Crystal & Space group & Method & Remark & Highest Γ-point phonon frequency [cm^-1] & measured \\
\hline
Mg2Te3O8 & C2/c & r²SCAN & without LO-TO splitting & 785 & - \\
SrY2F8 & C2/m & r2SCAN0 & without LO-TO splitting & 468 & - \\
LaMg2TaO6 & P42/n & r²SCAN & without LO-TO splitting & 761 & - \\
Hf2 O6 Zr1 & P21/c & r²SCAN & without LO-TO splitting & 763 & - \\
B1 Gd1 O3 & Pnma & r²SCAN & without LO-TO splitting & 1422 & - \\
Mg5 O28 Si8 Sr7 & P1 & r²SCAN & without LO-TO splitting & 1084 & - \\
La2 O6 S1 & C2/c & HSE06 & without LO-TO splitting & 1179 & - \\
Ge1 O2 & Cm & r²SCAN & without LO-TO splitting & 904 & Ge1 O2 (rutile-type, P42/mnm): highest zone-centre phonon = 873 cm⁻¹ (300 K, micro-Raman spectroscopy) \\
LuWN3 & C2/c & r²SCAN & without LO-TO splitting & 986 & - \\
Gd2 Hf1 Mg1 O6 & P21/c & r²SCAN & without LO-TO splitting & 689 & - \\
Ge2 O7 Sc2 & Fd-3m & r²SCAN & without LO-TO splitting & 836 & - \\
Al1 Ca1 Ge1 O6 Y1 & Pc & HSE06 & without LO-TO splitting & 778 & - \\